When ordered BeZn2STe0.5Se1.5 in C2, no. 5 is calculated with r²SCAN+D3(BJ), the mean electronic dielectric constant ε∞ is 6.149 and the zero-frequency electronic refractive index (directional average) is 2.480.
When AgYCaTe3 in Cmcm, no. 63 is calculated with r²SCAN+SOC, the ΔEf is -1.34 eV/atom.
We ran MVS on PbScMg2 in P4/mmm, no. 123 (in the Mg2ScSn lattice) and found that its DOS near EF (about ±0.2 eV) is 0.341 states/eV per atom and its average band velocity magnitude at EF is 6.800 10⁵ m/s.
We ran rVV10 on α-As2Te3 in C2/m, no. 12 (+1% biaxial strain parallel to (001)) and found that its energy relative to the unstrained structure is 1.028 meV/atom and its average of the two in-plane principal stresses (tension taken as positive) is 0.533 GPa.
When Ca2CdO3 in P-3m1 is calculated with DFT (PBEsol), the elastic modulus C33 is 202.0 GPa, the elastic modulus C44 is 58.28 GPa, the Hill-averaged Poisson ratio is 0.283, the isotropic aggregate VP is 6.466 km s⁻¹, the transverse wave speed cT in a polycrystalline solid is 3.557 km s⁻¹ and the Debye temperature from elastic constants is 497.3 K.
When In2SnI4 in C2/m is calculated with optB88-vdW, the calculated band-gap energy is 1.43 eV.
We ran r²SCAN+rVV10 on Zr2NiSb in Amm2 and found that its ΔEf is -0.62 eV/atom.
We ran PET-OMat-S (machine-learned potential) on Li2MgIr3Ni3Ga3 in Imm2 and found that its mean atomic volume is 12.9 Å3/atom.
We ran hybrid DFT (HSE06) on Co4Mn3Ge in I4/mmm, no. 139 (+1.6% biaxial strain parallel to (100)) (remark: doubtful) and found that its energy relative to the unstrained structure is 3.762 meV/atom and its average of the two in-plane principal stresses (tension taken as positive) is 2.415 GPa.
When VZr3CN in Imm2, no. 44 is calculated with DFT (PBEsol), the DOS near EF (about ±0.2 eV) is 0.539 states/eV per atom, the isotropic shear modulus μ (Hill approximation) is 95.05 GPa, the Young's modulus (Voigt–Reuss–Hill average) is 240.3 GPa, the Hill-averaged Poisson ratio is 0.264, the isotropic aggregate VP is 6.780 km s⁻¹ and the transverse wave speed cT in a polycrystalline solid is 3.839 km s⁻¹.
We ran LDA (VWN) on MgBaTe2 in P4/mmm, no. 123 (remark: doubtful: it includes the strain energy of another functional's geometry) and found that its BaTe–MgTe mixing energy (Fm-3m endmembers as reference) is 236.9 meV/atom.
When FrPtF6 in R-3m (+1% biaxial strain in the (0001) plane) is calculated with hybrid DFT (HSE06) (remark: doubtful: the cell isn't fully relaxed), the calculated band-gap energy is 0.00 eV.
When LaZnGa2 in R-3m is calculated with r²SCAN+SOC (remark: doubtful: it includes the strain energy of another functional's geometry), the ΔEf is -0.56 eV/atom.
When SnAu2Cu3 in C2/m, no. 12 (-2% biaxial strain parallel to (010)) is calculated with DFT (r2SCAN) (remark: without LO-TO splitting), the highest optical phonon frequency at Γ is 186 1/cm.
When Al3Rh2Mn in P4/mmm, no. 123 (+3% biaxial strain parallel to (110)) is calculated with DFT (r2SCAN), the lattice parameter along the a axis is 2.941 Å, the lattice parameter c is 9.654 Å, the density ρ is 6.803 g/cm3, the average distance from each atom to its closest neighbor is 2.572 Å, the shortest Mn–neighbor distance in the first coordination shell is 2.659 Å and the first-shell Mn bond distance (max.) is 2.736 Å.
When InAuMg in F-43m, no. 216 is calculated with optPBE-vdW, the mean atomic volume is 23.3 Å3/atom.
When rutile WO2 is calculated with HISS, the mean atomic volume is 10.8 Å3/atom. Experimentally, WO2 (P21/c) has a volume of 11.09 Å³/atom (diffraction).
When Ir2CoNi in C2/m is calculated with MACE-MPA-0 (machine-learned potential), the ΔEf is 0.04 eV/atom.
We ran HISS+SOC on SnHf2S5Te in P1, no. 1 and found that its calculated band-gap energy is 1.12 eV.
We ran r²SCAN+SOC on AgNi3Co2 in P4/mmm, no. 123 (+1.5% biaxial strain parallel to (001)) and found that its total magnetic moment per atom is 0.97 μB per atom.
When InRbO2 in R-3m, no. 166 is calculated with PBEsol+D3, the elastic modulus C33 is 175.7 GPa, the elastic modulus C44 is 44.46 GPa, the Hill-averaged Poisson ratio is 0.275, the isotropic aggregate VP is 5.083 km s⁻¹, the transverse wave speed cT in a polycrystalline solid is 2.831 km s⁻¹ and the Debye temperature from elastic constants is 379.1 K.
When Cu2InScO4 in C2/m is calculated with PET-OMAD-S (machine-learned potential), the compression modulus is 138 GPa.
We ran hybrid DFT (HSE06) on TiWTa in Amm2, no. 38 (in the TaWMo lattice) and found that its calculated band-gap energy is 0.00 eV.
When CaZrCu2 in P4/mmm (on the lattice of CaZrIr2) is calculated with hybrid DFT (HSE06), the DOS near EF (about ±0.2 eV) is 0.690 states/eV per atom.
We ran PET-OMat-S (machine-learned potential) on In5B2PSb6 in R3m, no. 160 and found that its elastic modulus C44 is 17.21 GPa, its Hill-averaged Poisson ratio is 0.314, its empirical Vickers hardness estimate is 2.913 GPa, its isotropic aggregate VP is 3.614 km s⁻¹, its transverse wave speed cT in a polycrystalline solid is 1.881 km s⁻¹ and its Debye temperature from elastic constants is 202.8 K.
We ran DFT (r2SCAN) on NiIrZrZn in F-43m, no. 216 and found that its DOS near EF (about ±0.2 eV) is 0.614 states/eV per atom and its average band velocity magnitude at EF is 4.478 10⁵ m/s.
When La3NOSeS in Cm, no. 8 is calculated with DFT (PBEsol), the average electron effective mass is 0.85 m₀.
When Be4SO3 in Amm2, no. 38 (-1% biaxial strain parallel to (001)) is calculated with DFT (PBEsol), the lowest optical-branch frequency at the BZ center (negative for an imaginary mode) is 133.9 1/cm, the mean electronic dielectric constant ε∞ is 3.969 and the zero-frequency electronic refractive index (directional average) is 1.992.
We ran DFT (r2SCAN) on ordered Ga0.4Al0.6P0.4Sb0.6 in R3m, no. 160 (remark: without LO-TO splitting) and found that its highest optical phonon frequency at Γ is 386 1/cm.
We ran hybrid DFT (HSE06) on MoMgO4 in C2/c, no. 15 and found that its average electron effective mass is 2.31 m₀.
When AlSc3 in I4/mmm, no. 139 is calculated with DFT-LDA, the mean atomic volume is 20.1 Å3/atom.
When rhombohedral FeLaO3 is calculated with DFT (PBEsol), the total magnetic moment per atom is 0.58 μB per atom. Experiment gives FeLaO3 (orthorhombic perovskite, Pnma) a saturation moment per atom of 0.0088 μB (single crystal, in a saturating field, weak ferromagnetic moment of canted antiferromagnet).